First-principles data

| Crystal | Space group | Case | Functional | Remark | Result | experiment |
|---|---|---|---|---|---|---|
| Zn4SnGeO8 | C2/m | neutral missing O atom (V_{O}) (next to 1 Sn and 3 Zn), 28-atom cell | TASK | - | computed widest gap near the Fermi level 2.461 eV; computed gap between filled and empty levels 2.461 eV | - |
| lanthanum aluminum selenide La5AlSe8 | I-4 | Br-for-Se substitution (Br_{Se}) (site 1 of 2), 1 in 16 | N12 | - | computed widest gap near the Fermi level 0.502 eV; computed gap between filled and empty levels 0.000 eV | - |
| TiC2O6 | P2_1/c | Zr-for-Ti substitution (Zr_{Ti}), 1 in 4 | EV93 | - | computed widest gap near the Fermi level 2.103 eV; computed gap between filled and empty levels 2.103 eV | - |
| calcium fluoride (CaF2) | Fm-3m | - | PBE0-1/3 | - | computed widest gap near the Fermi level 11.15 eV; computed gap between filled and empty levels 11.15 eV | band gap 12.0 eV (approximate value) |
| InGaAlSb3 | Cm | neutral Ga-on-In antisite, 36-atom cell | PBEsol | - | computed widest gap near the Fermi level 0.223 eV; computed gap between filled and empty levels 0.223 eV | - |
| quartz (silica) | P3_221 | Pd-for-Si substitution (Pd_{Si}), 1 in 18 | B1WC | - | computed widest gap near the Fermi level 3.783 eV; computed gap between filled and empty levels 2.071 eV | undoped SiO2 (quartz, P3121): band gap 9.0 eV (approximate) |
| Cd6SeTe5 | P1 | - | HSE06 | - | computed widest gap near the Fermi level 1.373 eV; computed gap between filled and empty levels 1.373 eV | - |
| NaYO2 | C2/c | neutral Na-on-Y antisite (site 2 of 2), 32-atom cell | DD-RSH-CAM | - | computed widest gap near the Fermi level 4.347 eV; computed gap between filled and empty levels 2.044 eV; net spin moment of the cell 2 μB; largest spin moment on one atom 0.806 μB | - |
| LiCO2 | P2_1/c | Si-for-C substitution (Si_{C}), 6.25% Si | HSE06 | doubtful: the cell isn't fully relaxed | computed widest gap near the Fermi level 5.276 eV; computed gap between filled and empty levels 5.276 eV | - |
| silver tricyanomethanide (AgC4N3) | Ima2 | Cl-for-N substitution (Cl_{N}) (site 2 of 2), 1 in 12 | HISS | - | computed widest gap near the Fermi level 3.585 eV; computed gap between filled and empty levels 3.585 eV | - |
| PdSnSe3 | C2/m | neutral Pd vacancy, 30-atom cell | HSE06 | doubtful | computed widest gap near the Fermi level 0.624 eV | - |
| ilmenite cadmium metastannate | R-3 | - | DD-r2SCANH | - | computed widest gap near the Fermi level 3.733 eV; computed gap between filled and empty levels 3.733 eV | band gap 3.07 eV (ilmenite) |
| barium tantalum oxide Ba4Ta2O9 | P6_3/m | Re-for-Ta substitution (Re_{Ta}), 1 in 4 | r²SCAN | - | computed widest gap near the Fermi level 2.419 eV; computed gap between filled and empty levels 0.000 eV | - |
| silver gold aluminum oxide AgAuAl2O4 | P-6m2 | Ge-for-Al substitution (Ge_{Al}), 1 in 8 | HSE06 | - | computed widest gap near the Fermi level 0.530 eV; computed gap between filled and empty levels 0.000 eV | - |
| ordered Sn0.375Si0.625 | I-42m | neutral missing Sn atom (V_{Sn}) (site 2 of 2), 40-atom cell | HSE06 | - | computed widest gap near the Fermi level 0.408 eV; computed gap between filled and empty levels 0.000 eV | - |
| hafnium zirconium tin sulfide HfZrSn2S8 | C2/m | neutral Hf-on-Sn antisite defect (Hf_{Sn}), 24-atom cell | DSH+SOC | - | computed widest gap near the Fermi level 1.235 eV; computed gap between filled and empty levels 1.235 eV | - |
| InGa3TeSe3 | P1 | neutral missing Ga atom (V_{Ga}) (site 5 of 6), 32-atom cell | r2SCAN+D3(BJ) | - | computed widest gap near the Fermi level 0.919 eV; computed gap between filled and empty levels 0.000 eV | - |
| AlBP2 | Pmn2_1 | neutral Al self-interstitial (Al_{i}), 32-atom cell | MS2 | - | computed widest gap near the Fermi level 0.669 eV; computed gap between filled and empty levels 0.000 eV | - |
| SrTa4O11 | P6322 | - | DSH | - | computed widest gap near the Fermi level 6.162 eV; computed gap between filled and empty levels 6.162 eV | - |
| Tl2Pb2Se3 | P-1 | In substituting for Pb, 1 in 8 | HSE12 | - | computed widest gap near the Fermi level 0.292 eV; computed gap between filled and empty levels 0.060 eV; largest spin moment on one atom 0.191 μB | - |
| chalcopyrite zinc tin arsenide | - | Be-for-Zn substitution (Be_{Zn}), 1 in 8 | r²SCAN | - | computed widest gap near the Fermi level 0.454 eV; computed gap between filled and empty levels 0.454 eV | undoped ZnSnAs2 (I-42d): band gap 0.7 eV |
| CdZn3Si2O8 | Imm2 | Ge-for-Si substitution (Ge_{Si}), 1 in 4 | HSE06 | - | computed widest gap near the Fermi level 3.269 eV; computed gap between filled and empty levels 3.269 eV | - |
| Ca4IrO6 | R-3c | - | HSE06 | - | computed widest gap near the Fermi level 2.707 eV; computed gap between filled and empty levels 0.988 eV; largest spin moment on one atom 0.688 μB | ordered moment 0.42 μB (for Ir, taking the moments' arrangement from a calculation, at 4 K, by neutron diffraction, on a powder) |
| LaZr2NbO8 | C2 | neutral O vacancy (3-fold site), 24-atom cell | HSE06 | - | computed widest gap near the Fermi level 3.105 eV; computed gap between filled and empty levels 0.984 eV | - |
| potassium iridium sulfide KIrS2 | R3m | Se-for-S substitution (Se_{S}) (site 1 of 2), 1 in 14 | r2SCAN+D3(BJ) | - | computed widest gap near the Fermi level 1.494 eV; computed gap between filled and empty levels 1.494 eV | - |
| Ag2AlBO4 | I-4 | Pb-for-Al substitution (Pb_{Al}), 1 in 4 | PBEsol+D3(BJ) | doubtful: the moment doesn't fit the electron count, so bands are partly filled on this k-mesh | computed widest gap near the Fermi level 0.976 eV; computed gap between filled and empty levels 0.000 eV | - |
| CuAu-type copper indium sulfide | - | Te-for-S substitution (Te_{S}), 1 in 16 | HSE06 | - | computed widest gap near the Fermi level 1.091 eV; computed gap between filled and empty levels 1.091 eV | undoped CuInS2 (chalcopyrite, I-42d): band gap 1.53 eV |
| sodium magnesium aluminum sulfide NaMg2AlS4 | I-42m | neutral Mg-on-Na antisite defect (Mg_{Na}), 64-atom cell | BEEF-vdW | - | computed widest gap near the Fermi level 3.440 eV; computed gap between filled and empty levels 0.000 eV | - |
| W3MoSe6Te2 | Pmm2 | I-for-Te substitution (I_{Te}), 1 in 4 | LDA | - | computed widest gap near the Fermi level 0.569 eV; computed gap between filled and empty levels 0.000 eV | - |
| ZnPS3 | - | sheet | mBEEF | - | computed widest gap near the Fermi level 3.798 eV; computed gap between filled and empty levels 3.798 eV | - |
| barium bismuth fluoride BaBi2F12 | P-1 | Cl-for-F substitution (Cl_{F}) (site 4 of 6), 1 in 24 | DSH | doubtful | computed widest gap near the Fermi level 5.790 eV | - |
| scheelite-type lutetium orthovanadate | I4_1/a | Gd-for-vanadium substitution (Gd_{V}), 1 in 4 | HSE06 | doubtful | computed widest gap near the Fermi level 2.207 eV | undoped LuVO4 (I41/amd): band gap 3.8 eV (single crystal) |